Computed values

Task: estimate the PBEsol result for tetragonal Hf5Pd [#123].
Answer: volume per atom 20.2 A^3/atom

Task: estimate the optB88-vdW result for monoclinic Lu3ScC2F4 [#8].
Answer: computed smallest direct gap 1.031 eV

Task: estimate the mBJ result for tetragonal ordered MgSn0.5Ge0.5As2 [#82].
Answer: hole effective mass (harmonic mean over directions) 0.274 m_e

Q: What does r2SCAN give for rhombohedral Li4AgCl5 [#160] (on the lattice of Li4AgBr5) (remark: without LO-TO splitting)?
A: The highest-frequency Γ mode without LO–TO splitting is 347 cm^-1.

Task: estimate the r²SCAN+rVV10 result for Cu2O [Pn-3m].
Answer: formation energy -0.49 eV atom⁻¹
In the lab, it shows a formation enthalpy of -168.6 kJ/mol (cubic).

Q: What does LDA give for hexagonal Na3Sr3AsSb2 [#189]?
A: The CBM effective mass is 0.12 m_e.

Q: What does r2SCAN give for tetragonal BaMgIn3 [#119]?
A: The volume per atom is 29.5 A^3/atom.

Task: estimate the MS1 result for SrIr3Ga2 [P6/mmm].
Answer: volume per atom 17.5 A^3/atom

Q: What does rev-vdW-DF2 give for hexagonal RbLuS2 [#194]?
A: The volume per atom is 25.7 A^3/atom.
Measurements on RbLuS2 (R-3m) find a volume of 26.25 Å³/atom (293 K, diffraction).

Q: What does optB88-vdW give for trigonal Sn2SiGe3 [#156]?
A: The formation energy is 0.11 eV atom⁻¹.

Task: estimate the PBEsol result for trigonal SrAg2S2 [#164].
Answer: Θ_D (elastic) 259.9 K

Task: estimate the r²SCAN+D3(BJ) result for tetragonal TaTi3C2N2 [#139].
Answer: density of states within about 0.2 eV of the Fermi energy 0.337 states/eV per atom

Q: What does PBEsol give for monoclinic ZnV2O6 (zinc metavanadate) [#5]?
A: The wavenumber of the lowest-lying optical phonon at the Brillouin zone centre (negative if imaginary) is 54.54 cm^-1, the mean high-frequency relative permittivity is 4.610 and the zero-frequency electronic refractive index (directional average) is 2.147.

Q: What does r2SCAN give for monoclinic ordered Sc0.25In0.25Ga0.5N [#12]?
A: The wavenumber of the lowest-lying optical phonon at the Brillouin zone centre (negative if imaginary) is 123.8 cm^-1, the average lattice thermal conductivity at 300 K is 7.420 W/m-K and the mean κ_lat of the monoisotopic crystal at T = 300 K is 7.439 W/m-K.

Q: What does OFR2 give for trigonal ordered Ga0.75Al0.25P0.5Sb0.5 [#156] (on the lattice of Ga3AlP2As2)?
A: The density of states within about 0.2 eV of the Fermi energy is 0.027 states/eV per atom.

Q: What does PBEsol give for trigonal MgZn5S5Se [#156]?
A: The formation energy is -0.89 eV atom⁻¹.

Task: estimate the LDA result for SrMgO2 [P4/nmm] (on the lattice of BaMgO2).
Answer: computed smallest direct gap 2.900 eV

Task: estimate the PET-OMat-S (machine-learned potential) result for WRh4Al3 [P4/mmm].
Answer: formation energy -0.83 eV atom⁻¹

Q: What does PET-OMAD-S (machine-learned potential) give for tetragonal VPdNi2Ge2 [#99] (at 10 GPa) (remark: without LO-TO splitting)?
A: The highest-frequency Γ mode without LO–TO splitting is 327 cm^-1.

Q: What does PBEsol give for triclinic MgBi4O8 [#2]?
A: The S-wave velocity of the polycrystalline material is 2.237 km s⁻¹ and the Θ_D (elastic) is 300.6 K.

Q: What does CAM-B3LYP give for trigonal Rb2HfCl6 (rubidium hexachlorohafnate) [#164] (on the lattice of Rb2TiCl6)?
A: The computed smallest direct gap is 8.479 eV.

Task: estimate the LDA result for monoclinic ordered Al1.5In0.5S2Se [#8].
Answer: formation energy -0.92 eV atom⁻¹

Task: estimate the PBEsol result for trigonal Hf5ZrO3 [#157].
Answer: density of states within about 0.2 eV of the Fermi energy 0.263 states/eV per atom, Voigt–Reuss–Hill shear modulus 106.7 GPa, modulus of elasticity (Hill average) 268.7 GPa, elastic tensor component C11 333.3 GPa, elastic tensor component C12 103.1 GPa and elastic tensor component C13 122.0 GPa

Q: What does HSE06 give for BeZn5SSe5 [Pm]?
A: The computed smallest direct gap is 2.759 eV.